{"formula": "trigonal AlGaCu2O4", "sg": "P-3m1, trigonal", "xc": "r²SCAN", "computed band gap [eV]": 1.72, "experimental value": "CuAl0.5Ga0.5O2 (alloy, R-3m): band gap = 2.84 eV (optical absorption)"}
{"formula": "cubic SnTiBa2O6", "sg": "Fm-3m, cubic", "xc": "PBE", "remark": "doubtful: it includes the strain energy of another functional's geometry", "energy of formation [eV/atom]": -2.68}
{"formula": "Cs2AgScCl6", "sg": "P-3m1", "xc": "HSE06", "computed smallest direct gap [eV]": 4.462}
{"formula": "hexagonal Ge3Si3N8", "sg": "P-6, hexagonal", "xc": "PET-OMat-S (machine-learned potential)", "volume [Å³/atom]": 11.6}
{"formula": "AlSbO4", "sg": "C2221", "case": "at 1.5 GPa", "xc": "HSE06@PBE", "computed smallest direct gap [eV]": 4.401}
{"formula": "rhombohedral Ni2Sb2S3Se3", "sg": "R3, rhombohedral", "xc": "LDA", "density of states within about 0.2 eV of the Fermi level [states/eV per atom]": 0.552}
{"formula": "trigonal Ga5InN6", "sg": "P3m1, trigonal", "xc": "PET-MAD-S 1.6 (machine-learned potential)", "energy of formation [eV/atom]": -0.54}
{"formula": "BaSrNbTiO6", "sg": "P4mm", "case": "-2.4% biaxial strain in the (001) plane", "xc": "SevenNet-0 (machine-learned potential)", "energy relative to the unstrained cell [meV/atom]": 16.01, "mean in-plane stress, positive in tension [GPa]": -8.508}
{"formula": "2H-carborundum", "case": "-0.75% [11-20] uniaxial strain", "xc": "GLLB-SC", "mean electron mass [m_e]": 0.37, "experimental value": "unstrained SiC (phase not stated): electron mass = 0.6 m_e"}
{"formula": "tetragonal LaB2C2", "sg": "P4/mbm, tetragonal", "case": "(001) biaxial strain, ε = +2%", "xc": "PET-OMat-S (machine-learned potential)", "energy relative to the unstrained cell [meV/atom]": 15.20, "mean in-plane stress, positive in tension [GPa]": 10.10}
{"formula": "RuRh", "sg": "P-6m2", "xc": "PBEsol", "density of states within about 0.2 eV of the Fermi level [states/eV per atom]": 1.075, "mean Fermi velocity [10⁵ m/s]": 4.745, "energy relative to the CuPt type structure [meV/atom]": -26.27}
{"formula": "rhombohedral GaScY2N4", "sg": "R3m, rhombohedral", "xc": "r²SCAN", "energy of formation [eV/atom]": -1.48}
{"formula": "Na2SnCl6", "sg": "P4/mnc", "xc": "LDA", "remark": "doubtful: it includes the strain energy of another functional's geometry", "energy of formation [eV/atom]": -1.63}
{"formula": "cubic strontium titanium trioxide", "sg": "Pm-3m, cubic", "xc": "PBE", "lattice constant a [Å]": 3.938, "density [g/cm³]": 4.989, "mean distance to the nearest neighbour [Å]": 2.132, "experimental value": "a = 3.905 Å, density = 5.11 g/cm³ (cubic)"}
{"formula": "ZrTe2I2", "case": "atomically thin sheet, constrained to the ThTe2I2 lattice", "xc": "r²SCAN", "remark": "without LO-TO splitting", "top optical phonon [cm-1]": 228}
{"formula": "In5AlP6", "sg": "P-4m2", "xc": "PBEsol", "hole mass (harmonic mean over directions) [m_e]": 0.166, "shear modulus (Hill average) [GPa]": 34.10, "Young's modulus (Hill average) [GPa]": 87.97, "elastic constant C11 [GPa]": 123.2, "elastic constant C12 [GPa]": 32.11}
{"formula": "Au4Li", "sg": "R-3m", "case": "-0.5% biaxial strain in the (0001) plane", "xc": "PBE", "computed band gap [eV]": 0.00}
{"formula": "tetragonal Zn5AgNi4", "sg": "P4/mmm, tetragonal", "case": "-1.5% [110] uniaxial strain", "xc": "PBE", "volume [Å³/atom]": 12.8}
{"formula": "orthorhombic AgPt2IrMo4", "sg": "Pmm2, orthorhombic", "case": "(001) biaxial strain, ε = +1.5%", "xc": "r²SCAN", "volume [Å³/atom]": 15.6}
{"formula": "monoclinic Sb4S3Te3", "sg": "C2/m, monoclinic", "xc": "MACE-MPA-0+D3(BJ) (machine-learned potential)", "lowest optical phonon at the zone centre (negative if imaginary) [cm⁻¹]": -40.39}
{"formula": "Y2Ge2O5", "sg": "P-3m1", "xc": "rev-vdW-DF2", "density [g/cm³]": 5.042, "mean distance to the nearest neighbour [Å]": 2.295, "lattice constant a [Å]": 3.471, "lattice constant c [Å]": 12.72, "mean distance from the Y site to its 3 nearest neighbours [Å]": 2.145}
{"formula": "Ag3CuIn8", "sg": "C222", "case": "-1.5% biaxial strain in the (001) plane", "xc": "r²SCAN", "mean in-plane stress, positive in tension [GPa]": -2.412}
{"formula": "orthorhombic GaIn2S3", "sg": "Immm, orthorhombic", "case": "(001) biaxial strain, ε = -1.5%", "xc": "PBE", "longest distance from S to its first shell of neighbours [Å]": 2.819, "strain normal to the (001) plane [%]": 1.272}
{"formula": "rhombohedral CdSiSeTe2", "sg": "R3m, rhombohedral", "case": "(0001) biaxial strain, ε = -3.6%", "xc": "rVV10", "lattice constant a [Å]": 3.758, "lattice constant c [Å]": 31.89, "density [g/cm³]": 6.064, "mean distance to the nearest neighbour [Å]": 2.788, "shortest distance from Se to its first shell of neighbours [Å]": 2.703, "longest distance from Se to its first shell of neighbours [Å]": 2.910}
{"formula": "monoclinic Pb2SeSO6", "sg": "Pm, monoclinic", "case": "(010) biaxial strain, ε = +2%", "xc": "PBEsol", "energy relative to the unstrained cell [meV/atom]": 3.507, "mean in-plane stress, positive in tension [GPa]": 1.870}
{"formula": "triclinic In4P3Cl3", "sg": "P-1, triclinic", "xc": "optB88-vdW", "remark": "doubtful: it includes the strain energy of another functional's geometry", "energy of formation [eV/atom]": -0.49}
{"formula": "hexagonal ZrC (zirconium(IV) carbide)", "sg": "P6_3mc, hexagonal", "case": "constrained to the SnC lattice", "xc": "PBEsol", "computed smallest direct gap [eV]": 0.803}
{"formula": "Cd2SSe", "sg": "I212121", "case": "-2% biaxial strain in the (001) plane", "xc": "TPSS", "computed smallest direct gap [eV]": 0.969}
{"formula": "orthorhombic Al2NiLa", "sg": "Cmmm, orthorhombic", "case": "under biaxial strain of +1.5% in the (001) plane, other dimensions fixed", "xc": "PBEsol", "mean distance to the nearest neighbour [Å]": 2.658, "shortest distance from Ni to its first shell of neighbours [Å]": 2.450, "longest distance from Ni to its first shell of neighbours [Å]": 2.544}
{"formula": "rhombohedral PbMgSSe", "sg": "R3m, rhombohedral", "case": "under biaxial strain of -2.4% in the (11-20) plane, other dimensions fixed", "xc": "PBE", "remark": "doubtful", "mean electronic relative permittivity": 9.862, "long-wavelength refractive index (mean over directions)": 3.140}
{"formula": "rhombohedral Al2ScLaO6", "sg": "R32, rhombohedral", "xc": "PBE", "energy of formation [eV/atom]": -3.17}
{"formula": "monoclinic CPb3", "sg": "Pm, monoclinic", "case": "-3.6% [100] uniaxial strain", "xc": "PBEsol", "longest distance from C to its first shell of neighbours [Å]": 2.287, "mean transverse strain [%]": 1.216}